First-principles data

* YIn2N3 in P-3m1: WC (remark: without LO-TO splitting) top zone-centre optical mode 564 cm-1
* zinc-blende InP in F-43m, -2% uniaxial strain along [111]: PBE+D3(BJ) (remark: without LO-TO splitting) top zone-centre optical mode 305 cm-1; vs lab value: unstrained InP (zinc blende (B3), F-43m): highest zone-centre phonon = 306.9 cm⁻¹ (confocal micro-Raman)
* FeNiCdZn in Pmm2, no. 25: MACE-MPA-0 (machine-learned potential) (remark: without LO-TO splitting) top zone-centre optical mode 224 cm-1
* BaS in P63/mmc, no. 194, uniaxial ε_[1-100] = +2.4%, ε⊥ = 0: DFT (PBEsol) (remark: without LO-TO splitting) top zone-centre optical mode 224 cm-1; vs lab value: unstrained BaS (Fm-3m): highest zone-centre phonon = 150 cm⁻¹ (infrared reflection TO mode)
* TaWAs2 in Pmm2, no. 25, ε_biax = -1.2% in the (100) plane: DFT (PBEsol) (remark: without LO-TO splitting) top zone-centre optical mode 279 cm-1
* FeCoPdNi in Pmmm, no. 47: EAM (force field) (remark: without LO-TO splitting) top zone-centre optical mode 268 cm-1
* cubic Laves phase CaAl2: DFT (PBE) (remark: without LO-TO splitting) top zone-centre optical mode 332 cm-1
* GeSi2 in P-3m1, -2.4% uniaxial strain along [1-100]: PET-MAD-S 1.6 (machine-learned potential) (remark: without LO-TO splitting) top zone-centre optical mode 500 cm-1
* InAlP2 in P-4m2, -3% uniaxial strain along [001], other dimensions held: MACE-MPA-0 (machine-learned potential) (remark: without LO-TO splitting) top zone-centre optical mode 415 cm-1
* HfSnO4 in P4/mmm, no. 123: DFT (PBEsol) (remark: without LO-TO splitting) top zone-centre optical mode 661 cm-1
* VSiO4 in I41md, no. 109: MACE-MPA-0 (machine-learned potential) (remark: without LO-TO splitting) top zone-centre optical mode 788 cm-1
* B3AlP3As in P3m1, no. 156: DFT (PBEsol) (remark: without LO-TO splitting) top zone-centre optical mode 741 cm-1
* cubic ZnS: rVV10 (remark: without LO-TO splitting) top zone-centre optical mode 260 cm-1; vs lab value: highest zone-centre phonon = 277 cm⁻¹ (Raman scattering at room temperature)
* TaNbSe5 in I4mm, no. 107: SevenNet-l3i5 (machine-learned potential) (remark: without LO-TO splitting) top zone-centre optical mode 277 cm-1
* β-Na3SbS4, under uniaxial strain of +2% in the [111] direction: DFT (PBEsol) (remark: without LO-TO splitting) top zone-centre optical mode 372 cm-1
* Li3Ag3Sn2 in Pmm2: DFT (PBEsol) (remark: without LO-TO splitting) top zone-centre optical mode 363 cm-1
* GeSi7 in P-43m, no. 215, ε_biax = -3.6% in the (001) plane: PET-MAD-S 1.6 (machine-learned potential) (remark: without LO-TO splitting) top zone-centre optical mode 530 cm-1
* NbMo2 in P-3m1, no. 164, ε_biax = +1.2% in the (0001) plane: DFT (PBEsol) (remark: without LO-TO splitting) top zone-centre optical mode 232 cm-1
* MoAg in Cmmm, no. 65, +2.25% [010]/[100] shear strain: DFT (PBEsol) (remark: without LO-TO splitting) top zone-centre optical mode 211 cm-1
* In3PAs2 in I-4m2, no. 119: DFT (PBEsol) (remark: without LO-TO splitting) top zone-centre optical mode 297 cm-1
* Ru3Mo2NiCu2 in C222, no. 21: PET-OMat-S (machine-learned potential) (remark: without LO-TO splitting) top zone-centre optical mode 240 cm-1
* In2GaSb3 in I-4m2, no. 119: PBEsol+D3 (remark: without LO-TO splitting) top zone-centre optical mode 208 cm-1
* Ta3NbSe10 in Pm, no. 6: MACE-MPA-0 (machine-learned potential) (remark: without LO-TO splitting) top zone-centre optical mode 216 cm-1
* zinc-blende ZnSe in F-43m, no. 216, ε_biax = -2.25% in the (110) plane, all other strains zero: DFT (PBEsol) (remark: without LO-TO splitting) top zone-centre optical mode 227 cm-1; vs lab value: unstrained ZnSe (zinc blende, F-43m): highest zone-centre phonon = 205 cm⁻¹ (powder, 300 K, Raman scattering)
* Mg2STe in P3m1, no. 156, ε_biax = +2% in the (11-20) plane: MACE-MPA-0+D3(BJ) (machine-learned potential) (remark: without LO-TO splitting) top zone-centre optical mode 324 cm-1
* Sr2ZrHfO6 in P4mm, no. 99: DFT (PBEsol) (remark: without LO-TO splitting) top zone-centre optical mode 792 cm-1
* hexagonal-diamond Ge in P63/mmc, +1.5% shear strain between [1-100] and [0001]: Tersoff (force field) (remark: without LO-TO splitting) top zone-centre optical mode 333 cm-1; vs lab value: unstrained Ge (4-layer polytype, P63/mmc): highest zone-centre phonon = 299 cm⁻¹ (powder, Raman)
* GaInSb2 in P3m1: DFT-LDA (remark: without LO-TO splitting) top zone-centre optical mode 212 cm-1
* AlGaN2 in P3m1: DFT (PBEsol) (remark: without LO-TO splitting) top zone-centre optical mode 700 cm-1
* Ti2O3 in R-3c, no. 167: GFN1-xTB (tight binding) (remark: without LO-TO splitting) top zone-centre optical mode 508 cm-1; vs lab value: highest zone-centre phonon = 564 cm⁻¹ (298 K, Eg mode, Raman)
* Ta2O5 in Pmmn, no. 59, ε_biax = +1.5% in the (001) plane: PET-OMat-S (machine-learned potential) (remark: doubtful: the result may have an error that comes from the set-up or the analysis; without LO-TO splitting) top zone-centre optical mode 769 cm-1
* In2GaAlSb4 in Pm, no. 6: PET-OMAD-S (machine-learned potential) (remark: without LO-TO splitting) top zone-centre optical mode 298 cm-1